Benchmark for MgSc2S4 thiospinel

Volume
- calculated, DFT-PBE: 21.82 Å³/atom
- calculated, WC: 21.39 Å³/atom
- calculated, PET-OMAD-S (machine-learned potential): 21.15 Å³/atom
- calculated, HSEsol: 21.12 Å³/atom
- calculated, r2SCAN+rVV10: 21.44 Å³/atom
- calculated, PET-OMat-S (machine-learned potential): 21.9 Å³/atom
- calculated, r2SCAN+D3: 21.32 Å³/atom
- calculated, DFT-PBEsol: 21.17 Å³/atom
- calculated, the RPA on the volume (on r2SCAN's orbitals): 21.36 Å³/atom
- calculated, DFT (LDA): 20.62 Å³/atom
- calculated, PET-MAD-S 1.6+D3(BJ) (machine-learned potential): 21.3 Å³/atom
- calculated, PET-MAD-S 1.6 (machine-learned potential): 21.65 Å³/atom
- calculated, DFT-r2SCAN: 21.65 Å³/atom
- calculated, MACE-MPA-0 (machine-learned potential): 21.98 Å³/atom
- measured: 21.43 Å³/atom (diffraction)

Lattice constant a
- calculated, DFT-PBEsol: 10.58 Å
- calculated, DFT-r2SCAN: 10.66 Å
- measured: 10.627 Å (diffraction)
- measured: 10.63 Å (spinel)

Band gap
- calculated, DFT-PBEsol: 1.45 eV
- calculated, GLLB-SC: 3.32 eV
- calculated, DD-r2SCANH: 3.12 eV
- calculated, G0W0 from r2SCAN, by G0W0, as the ionisation rates use it: 3.38 eV
- calculated, PBE0: 3.32 eV
- calculated, QSGW: 3.76 eV
- calculated, DFT-PBE: 1.56 eV
- calculated, HSE03: 2.38 eV
- calculated, DFT (LDA): 1.37 eV
- calculated, HSEsol: 2.53 eV
- calculated, GW (G0W0 from r2SCAN): 3.38 eV
- calculated, DFT-HSE06: 2.62 eV
- calculated, mBJ: 2.51 eV
- calculated, DFT-r2SCAN: 1.99 eV
- measured: 3.0 eV (powder, 300 K, optical)